Formula; Space group; Case; Theory; Result; measured
Pt5Cu; P4/mmm; -; EAM (force field); mean atomic volume 14 Å³/atom; -
WGe2; Pnma; -; r2SCAN-L; theoretical band gap Eg 0.0 eV; -
SrRh2Sn2; No. 129; (100) face, film thickness 9.0 Å; r²SCAN; mean density of states in a window of roughly ±0.2 eV centred on EF 0.580 states/eV per atom; -
antiperovskite Co3PdN; -; -; PBEsol; "mean density of states in a window of roughly ±0.4 eV centred on EF 1.096 states/eV per atom; spin polarisation near the Fermi level -57.08 %; maximum atom-resolved spin moment 1.486 Bohr magnetons"; Co3PdN (Pm-3m): ordered moment = 1.2 μB (film, for Co, magnetometry)